DFT results

Li₂O (Fm3̄m, No. 225), at 2 GPa by SCAN → volume 8.0 Å³/atom [lab value: Li2O (Fm-3m) at ambient pressure: volume = 8.22 Å³/atom (diffraction)]
bcc Ba, -1.2% uniaxial strain along [111] by LDA → volume 49.2 Å³/atom [lab value: unstrained Ba (Im-3m): volume = 63.44 Å³/atom (300 K, diffraction)]
tetragonal Pt₂Si, at 5 GPa by optB88-vdW → density of states within about 0.2 eV of the Fermi level 0.255 states/eV per atom, mean Fermi velocity 10.39 10⁵ m/s
InAlN₂ (R3m, No. 160), +1% biaxial strain in the (0001) plane by GGA-PBEsol → bulk modulus 153 GPa
ZrNiGe half-Heusler by GGA-PBEsol → volume 16.4 Å³/atom
Ge₂SiC (P4̄m2, No. 115), -3% uniaxial strain along [001] by r2SCAN+D3(BJ) → density of states within about 0.2 eV of the Fermi level 0.037 states/eV per atom
MoSi2-type TaNi₂ by GGA-PBEsol (remark: without LO-TO splitting) → highest zone-center phonon 257 cm-1
wurtzite SiC by GGA-PBEsol → calculated smallest direct gap 3.860 eV [lab value: SiC (3C, F-43m): smallest direct gap = 6.0 eV (298 K)]